DFT results

Compound, Symmetry, System, experiment, Functional, Remark, Highest-frequency Γ mode without LO–TO splitting [cm-1]
ScGaSb2, P3m1, -, -, PBEsol, without LO-TO splitting, 230
ZnSnSb2, I-42d, +1.6% uniaxial strain along [001], -, BLYP+D3, doubtful: the differences between the cells may be largely numerical noise or rounding; without LO-TO splitting, 197
α-tin monoxide, P4/nmm, -, -, LDA, without LO-TO splitting, 471
Ge9C, Cm, -, -, PET-MAD-S 1.6 (machine-learned potential), without LO-TO splitting, 602
SnSi2O6, C2, +1.5% [100] uniaxial strain, -, rigid-ion Morse (force field), without LO-TO splitting, 1007
Al4As3Sb, R3m, -, -, PET-OMAD-S+D3(BJ) (machine-learned potential), without LO-TO splitting, 375
CuAlTe2, I-42d, +1.2% uniaxial strain along [110], -, SevenNet-l3i5 (machine-learned potential), without LO-TO splitting, 305
β-MoGe2, I4/mmm, +1% biaxial strain in the (001) plane, -, PET-OMat-S (machine-learned potential), without LO-TO splitting, 242
NbZr2O6, P-3m1, -, -, PBEsol, without LO-TO splitting, 566
anatase (titanium dioxide), -, -, "highest zone-centre phonon 639 cm⁻¹ (anatase, powder, Raman)", PBEsol, without LO-TO splitting, 622
Nb2O5 (niobium pentoxide), Pmmn, +2% [001] uniaxial strain, "unstrained Nb2O5 (H, P2/m): highest zone-centre phonon 995 cm⁻¹ (298 K)", PBEsol, without LO-TO splitting, 962
WC-type niobium nitride, -, at a pressure of 10 GPa, -, PBE, without LO-TO splitting, 557
InGaS3, R3c, -, -, SevenNet-l3i5+D3(BJ) (machine-learned potential), without LO-TO splitting, 342
Al2SeS, P-6m2, -, -, PBE+D3, without LO-TO splitting, 485
rock-salt SnSb, Fm-3m, -, -, PBE+D3(BJ), without LO-TO splitting, 89
rock-salt zirconium carbide, Fm-3m, -, "zone-centre TO phonon 13 THz (zone-centre optical mode, TO and LO not distinguished)", PBEsol, without LO-TO splitting, 442